orthorhombic ReRh(101) slab in No. 51 by r²SCAN -> surface energy γ 3.5 J m⁻²
trigonal HfBrCl in No. 164 by a fit to the RPA's screening (on r²SCAN's bands) -> inverse screening length 1.32 Å⁻¹
orthorhombic V₃B₄ in No. 71 by r²SCAN -> total magnetic moment per atom 0.0 μB/atom
orthorhombic YTaON₂ in No. 40 by r²SCAN -> bulk elastic modulus 200 GPa
SnS, doped with 10^18.63 cm⁻³ Na, grown at 300 °C with anion share 1 by VASP (PBEsol) -> log10 of the hole concentration in cm⁻³ 19.02, supersaturation expressed as a chemical potential difference -0.330 eV
hexagonal AcIr₂As in No. 180 by r²SCAN -> enthalpy of formation -0.8 eV/atom
BaTa2O3(AsO4)2 in Cm by r²SCAN -> calculated smallest direct gap 3.76 eV
Ge2TeSe in Pm by r²SCAN+D4 -> density 5.59 g cm⁻³
trigonal CsAu₅Sn₄ in No. 164 by GGA-PBE -> mean atomic volume 29 Å³/atom
orthorhombic ThOs₂SiC in No. 63 by r²SCAN -> total magnetic moment per atom 0.0 μB/atom
orthorhombic KAgCa₂Br₆ in No. 36 by r²SCAN+rVV10 -> enthalpy of formation -1.9 eV/atom
trigonal CaZn₂As₂ in No. 164 by r²SCAN+rVV10 -> density 5.19 g cm⁻³, ΔE vs. competing phases -95 meV per atom, atomisation energy per atom 3.14 eV/atom; vs measured: density 5.06 g/cm³ (CaAl2Si2 type, X-ray density, X-ray diffraction)
tetragonal erbium orthovanadate in No. 88 by HSE06 (remark: 4f levels left out) -> calculated smallest direct gap 4.27 eV
hexagonal BaCuBi(202̄3) slab in No. 194 by r²SCAN+rVV10 -> surface energy γ 0.8 J m⁻²
orthorhombic ThPtAu₂ in No. 59 by r²SCAN -> total magnetic moment per atom 0.0 μB/atom
rhombohedral protactinium pentoxide in No. 166 by GGA-PBE -> enthalpy of formation -3.6 eV/atom
AcCuSi3 in I4mm by r²SCAN -> mean atomic volume 19 Å³/atom
TlPbI3 in Cmcm by r²SCAN+rVV10 -> mean atomic volume 41 Å³/atom; vs measured: volume 40.81 Å³/atom (diffraction)
orthorhombic ScRuSi(101) slab by PET-MAD -> energy of the N₂ dissociation transition state, optimised and evaluated with a machine-learned interatomic potential 0.15 eV, E_ads(N₂, molecular) (MLIP energies and geometries) -1.32 eV, dissociative adsorption energy of N₂ with fragments on neighboring sites, relaxed and evaluated with a machine-learned potential -0.57 eV
K4OBr2 in I4/mmm by rev-vdW-DF2 -> calculated VBM–CBM gap 0.8 eV
Th5Sn3 in I4/mcm by GGA-PBE -> density 10.27 g cm⁻³, ΔE vs. competing phases 62 meV per atom, atomisation energy per atom 5.55 eV/atom, DOS(EF) 1.37 per eV per atom
monoclinic Ba₂PdAu(001) slab in No. 11 by r²SCAN -> surface energy γ 0.3 J m⁻²
hexagonal HfZr₂(112̄0) slab in No. 187 by r²SCAN -> surface energy γ 1.9 J m⁻²
Hf5CuGe3 in P63/mcm by r²SCAN -> mean atomic volume 18 Å³/atom